{"formula": "tetragonal manganese(II) oxide (MnO)", "sg": "P4₂/mmc, No. 131", "xc": "GGA-PBEsol", "mean atomic volume [Å3/atom]": 10.8, "experiment": "MnO (Fm-3m): volume = 10.97 Å³/atom (diffraction)"}
{"formula": "Mg2YPt9", "sg": "P4/mmm", "case": "Ag substituting for Mg, 1 in 4", "xc": "r2SCAN+SOC", "energy of substitution [eV]": 2.62}
{"formula": "cubic GeV₆W", "sg": "Pm3̄, No. 200", "case": "tungsten-site zirconium (Zr(W)), 1 in 4", "xc": "HSE06", "near-Fermi-level density of states (DOS, window half-width ≈ 0.4 eV) [states/eV per atom]": 0.580}
{"formula": "BiIn3Se6", "sg": "P21/m", "case": "Pb substituting for In (site 2 of 3), 1 in 12", "xc": "r2SCAN+rVV10", "remark": "doubtful", "total magnetic moment per cell [μB]": 0.333, "largest on-site spin moment [μB]": 0.053}
{"formula": "tetragonal Ba₄CaZn", "sg": "P4/mmm, No. 123", "xc": "r2SCAN+SOC", "mean atomic volume [Å3/atom]": 50.8}
{"formula": "trigonal Ba₂SnTe₃", "sg": "P3̄m1, No. 164", "case": "neutral tellurium-site vacancy (V(Te)) (next to 3 Ba and 3 Sn), 24-atom cell", "xc": "N12-SX", "computed largest energy gap near the Fermi level [eV]": 0.979, "computed energy gap between occupied and unoccupied states [eV]": 0.979}
{"formula": "monoclinic Cu₂MgS₂SeSiTe", "sg": "Cm, No. 8", "xc": "HSE06", "mean atomic volume [Å3/atom]": 21.7}
{"formula": "trigonal Au₂NiSb₆ (112̄0)", "sg": "P3̄1m, No. 162", "case": "6.8 Å film", "xc": "r²SCAN", "ionization potential [eV]": 4.98}
{"formula": "monoclinic MgO₆Sr₂Te", "sg": "C2/m, No. 12", "case": "oxygen-site selenium (Se(O)) (5-fold site), 1 in 24", "xc": "SevenNet-0 (machine-learned potential)", "energy of substitution [eV]": 4.74}
{"formula": "cubic Cs₂H₆IrK (1 1 0)", "sg": "Fm3̄m, No. 225", "case": "6.2 Å film", "xc": "HSE06", "ionization potential [eV]": 3.78}
{"formula": "K5PdO2I", "sg": "P4/mmm", "case": "neutral I vacancy, 36-atom cell", "xc": "r²SCAN", "total magnetic moment per cell [μB]": 1, "largest on-site spin moment [μB]": 0.011}
{"formula": "orthorhombic Cl₇Mo₂O₂Tl", "sg": "Pmmn, No. 59", "case": "neutral chlorine-site vacancy (V(Cl)) (site 2 of 3), 24-atom cell", "xc": "LDA", "total magnetic moment per cell [μB]": 2.996, "largest on-site spin moment [μB]": 0.689}
{"formula": "monoclinic AgGa₂Sc₂ (0 1 0)", "sg": "C2/m, No. 12", "case": "6.3 Å film", "xc": "GGA-PBEsol", "near-Fermi-level density of states (DOS, window half-width ≈ 0.2 eV) [states/eV per atom]": 1.019}
{"formula": "rhombohedral La₄O₁₂Ti₃", "sg": "R3̄, No. 148", "xc": "r²SCAN", "mean atomic volume [Å3/atom]": 12.3, "experiment": "volume = 12.33 Å³/atom (diffraction)"}
{"formula": "monoclinic GeSi₅", "sg": "Cc, No. 9", "case": "silicon-site phosphorus (P(Si)) (site 3 of 5), 1 in 60", "xc": "GGA-PBEsol", "energy of substitution [eV]": 0.12}
{"formula": "orthorhombic Ge₂NiY (1 0 0)", "sg": "Cmcm, No. 63", "case": "10.1 Å film", "xc": "r²SCAN", "work function [eV]": 4.13}